At the r2SCAN level, RhMg3Sr in P21/m, monoclinic shows a volume per atom of 24.5 A^3/atom. At the r²SCAN+rVV10 level, TlAgBiBr6 in P-31c shows a volume per atom of 32.6 A^3/atom. At the r2SCAN level, AlNbRu2 in P4/mmm, tetragonal shows a volume per atom of 14.6 A^3/atom. When AlNbRu2 (Fm-3m) is measured, the volume is 14.43 Å³/atom (diffraction). According to r2SCAN, PtSr6Ba3 in R-3m, rhombohedral has a volume per atom of 55.0 A^3/atom. According to r²SCAN+rVV10, AgHoBaSe3 in Cmcm, orthorhombic has a volume per atom of 26.4 A^3/atom. According to r2SCAN, RhMgF6 in R-3, rhombohedral has a volume per atom of 12.2 A^3/atom. According to r2SCAN, Zr2TiAg in P4/mmm has a volume per atom of 20.1 A^3/atom. According to r2SCAN, Al9MgSc2 in P4/mmm, tetragonal has a volume per atom of 17.1 A^3/atom. According to r²SCAN+U, VNiCa2O6 in P21/m, monoclinic has a volume per atom of 10.6 A^3/atom. According to r2SCAN, Ga6Hf5 in Cmmm, orthorhombic has a volume per atom of 18.2 A^3/atom. According to r2SCAN, Al2BaGeO6 in C2/c, monoclinic has a volume per atom of 14.1 A^3/atom. According to r2SCAN, orthorhombic cesium alanate has a volume per atom of 19.7 A^3/atom. At the r2SCAN level, LiCuSO5H in P21/m, monoclinic shows a volume per atom of 11.1 A^3/atom. At the r2SCAN level, Ni2ZrSc in Amm2, orthorhombic shows a volume per atom of 16.4 A^3/atom. At the r2SCAN level, MnEuPO in Pmc21, orthorhombic shows a volume per atom of 20.1 A^3/atom. According to r²SCAN+rVV10, Bi2YK3Se6 in C2/m, monoclinic has a volume per atom of 29.5 A^3/atom. According to r²SCAN+rVV10, CrFrP2S7 in C2, monoclinic has a volume per atom of 25.4 A^3/atom. At the r2SCAN level, IrNaRb2H6 in Fm-3m, cubic shows a volume per atom of 14.3 A^3/atom. At the r2SCAN level, PtRhCoHf in Pmmm, orthorhombic shows a volume per atom of 14.9 A^3/atom. At the r²SCAN+rVV10 level, SrPb4S5 in Immm shows a volume per atom of 26.5 A^3/atom. According to r2SCAN, Mg2CaSr in P4/mmm, tetragonal has a volume per atom of 34.1 A^3/atom. At the r²SCAN+rVV10 level, K6Cl5F in C2/m shows a volume per atom of 28.2 A^3/atom. At the r²SCAN+rVV10 level, Na2PdTe2 in Cmc21 shows a volume per atom of 26.8 A^3/atom. According to r2SCAN, YYb3S6 in P21/m, monoclinic has a volume per atom of 22.5 A^3/atom. At the r2SCAN level, Ga2FeSeS3 in P1, triclinic shows a volume per atom of 22.0 A^3/atom. At the r2SCAN level, MgNiCu in Imma shows a volume per atom of 13.4 A^3/atom. According to r2SCAN, CuBaO2Cl in Cmcm, orthorhombic has a volume per atom of 20.6 A^3/atom. According to r²SCAN+rVV10, Na2TlHoI6 in R3 has a volume per atom of 39.9 A^3/atom. According to r2SCAN, HfCrLiS4 in Imma, orthorhombic has a volume per atom of 19.6 A^3/atom. At the r2SCAN level, Cu2Au3In in Cmmm shows a volume per atom of 16.2 A^3/atom. At the r2SCAN level, Ru2CaGeC in Cmcm, orthorhombic shows a volume per atom of 15.7 A^3/atom. According to r2SCAN, kappa-Mo4Hf9B has a volume per atom of 19.1 A^3/atom. When it is measured, the volume is 19.27 Å³/atom (diffraction).